crystal & space group & system & functional & remark & computed band gap [eV] & expt. \\
\hline
HfPbSiGeO$_8$ & Imm2 & - & r2SCAN & - & 1.3 & - \\
Hg3STe2 & P3m1 & +0.75% uniaxial strain along [0001] & PBE & - & 0.0 & - \\
Ga3P2Sb & I-4m2 & -4.5% biaxial strain in the (110) plane, other dimensions held & HSE06@PBE & - & 1.1 & Ga3P2Sb (alloy, F-43m): band gap = 1.7 eV (film, spectroscopic ellipsometry) \\
MoSSe & P$\bar{6}$m2 & +1% biaxial strain in the (0001) plane & HSE06@PBE & - & 1.0 & MoSSe (P3m1): optical gap = 1.68 eV (film, 1 layer, photoluminescence) \\
HfSiO4 & F-43m & - & PBE & doubtful & 4.7 & HfSiO4 (amorphous): band gap = 6.0 eV \\
Ir-Al compound IrAl$_2$ & P4/mmm & +2% biaxial strain in the (001) plane & PBEsol & - & 0.0 & - \\
GaAl2P3 & P3m1 & - & LDA & - & 1.4 & - \\
B$_4$Al$_2$Sb$_2$PN$_3$ & Pm & - & PBEsol & - & 0.0 & - \\
Hf-Zr-W-Mo compound HfZrWMo$_3$ & R3m & - & PW91 & - & 0.0 & - \\
forsterite (Mg$_2$SiO$_4$) & - & - & r2SCAN & - & 5.7 & band gap = 8.8 eV (forsterite) \\
zirconium titanium niobium nitride Zr$_2$Ti$_4$NbN$_7$ & R$\bar{3}$m & +1.5% biaxial strain in the (0001) plane, other dimensions held & WC & - & 0.0 & - \\
argutite (GeO$_2$) & - & started as rutile & HSE06@PBE & - & 3.2 & band gap = 4.6 eV (rutile) \\
2H-CuScO2 & P63/mmc & - & HSE06 & - & 3.7 & CuScO2 (phase not stated): optical gap = 3.3 eV \\
hcp Re & P6$_3$/mmc & +1.6% uniaxial strain along [1-100] & PBE & - & 0.0 & unstrained Re (P63/mmc): band gap = 0 eV (a metal, no gap) \\
strontium calcium zirconium oxide SrCaZr$_2$O$_6$ & P4/mmm & - & HSE06 & - & 4.8 & - \\
As$_2$Te$_3$ & - & sheet & PBEsol & - & 0.6 & - \\
Cd$_6$S$_3$Te$_2$Se & P31m & - & HSEsol & - & 1.0 & - \\
AuSbSe$_2$ & P3m1 & - & PBEsol+D3(BJ) & - & 0.0 & - \\
ZnSiN$_2$ & R3m & - & HSE06 & - & 1.8 & - \\
Y3GeF5 & P-62m & - & HSE06@PBE & - & 0.7 & - \\
NbW2ReTe8 & Pmm2 & - & LAK & - & 0.7 & - \\
Lu2PCl2Br & P2/m & on the lattice of Sc2PCl2Br & HSE06 & - & 2.0 & - \\
Pb2BiTaO6 & Pmm2 & - & r2SCAN+rVV10 & - & 1.6 & - \\
In$_2$Au$_2$O$_3$S$_3$ & C2 & -1% biaxial strain in the (100) plane & HSE06@PBE & - & 1.0 & - \\